DFT (PBE) predicts that rhombohedral LaGaO₃ (R3̄c) ((0001) in-plane biaxial strain of +1.2%) (remark: without LO-TO splitting) has a maximum zone-center phonon frequency (no LO-TO splitting) of 637 cm-1.
DFT-LDA gives monoclinic In₄S₅Se (C2) ([100] axis strained uniaxially by +1%) (remark: without LO-TO splitting) a maximum zone-center phonon frequency (no LO-TO splitting) of 335 cm-1.
DFT (PBE) gives zinc-blende GaAs (F-43m) (-3% biaxial strain in the (001) plane) (remark: without LO-TO splitting) a maximum zone-center phonon frequency (no LO-TO splitting) of 269 cm-1. When unstrained GaAs (F-43m) is measured, the highest zone-centre phonon is 269.1 cm⁻¹ (polycrystal, 295 K, micro-Raman).
DFT (PBEsol) gives tetragonal Pb₂SeTe (P4mm) ([001] axis strained uniaxially by -0.5%) (remark: without LO-TO splitting) a maximum zone-center phonon frequency (no LO-TO splitting) of 97 cm-1.
DFT (r2SCAN) predicts that tetragonal YTaO₄ (P4̄m2) (remark: without LO-TO splitting) has a maximum zone-center phonon frequency (no LO-TO splitting) of 675 cm-1. When YTaO4 (M fergusonite (monoclinic)) is measured, the highest zone-centre phonon is 825 cm⁻¹ (Raman-active modes only, Raman spectroscopy).
DFT (PBE) predicts that trigonal CsAu₃O₂ (P3̄m1) (remark: without LO-TO splitting) has a maximum zone-center phonon frequency (no LO-TO splitting) of 500 cm-1.
SevenNet-l3i5 (machine-learned potential) predicts that orthorhombic Hf₂VTiO₈ (Pmm2) (remark: without LO-TO splitting) has a maximum zone-center phonon frequency (no LO-TO splitting) of 719 cm-1.
DFT (PBEsol) gives CdAl3 (P-6m2) (remark: without LO-TO splitting) a maximum zone-center phonon frequency (no LO-TO splitting) of 306 cm-1.
PBE+D3(BJ) gives 1T-HfSe₂ (+3.6% [112̄0]/[0001] shear strain) (remark: without LO-TO splitting) a maximum zone-center phonon frequency (no LO-TO splitting) of 220 cm-1.
DFT (PBE) predicts that PbCd2SSe2 (P-3m1) (+3.6% biaxial strain in the (0001) plane) (remark: without LO-TO splitting) has a maximum zone-center phonon frequency (no LO-TO splitting) of 185 cm-1.
PET-OMat-S (machine-learned potential) predicts that PbZrO3 (Amm2) (+0.75% uniaxial strain along [010]) (remark: without LO-TO splitting) has a maximum zone-center phonon frequency (no LO-TO splitting) of 526 cm-1.
PET-OMat-S (machine-learned potential) predicts that a 2D sheet of GaN (remark: without LO-TO splitting) has a maximum zone-center phonon frequency (no LO-TO splitting) of 691 cm-1.
PET-OMat-S (machine-learned potential) predicts that rhombohedral Sc₂NiFeO₆ (R3) (remark: without LO-TO splitting) has a maximum zone-center phonon frequency (no LO-TO splitting) of 587 cm-1.
MACE-MPA-0 (machine-learned potential) predicts that cubic HfTaReZn (F4̄3m) (remark: without LO-TO splitting) has a maximum zone-center phonon frequency (no LO-TO splitting) of 157 cm-1.
DFT (PBE) predicts that K2CdSiSe4 (I-4) (remark: without LO-TO splitting) has a maximum zone-center phonon frequency (no LO-TO splitting) of 393 cm-1.
PBE+D3(BJ) predicts that a sheet of SnS2 (+0.75% biaxial strain in its plane) (remark: without LO-TO splitting) has a maximum zone-center phonon frequency (no LO-TO splitting) of 354 cm-1.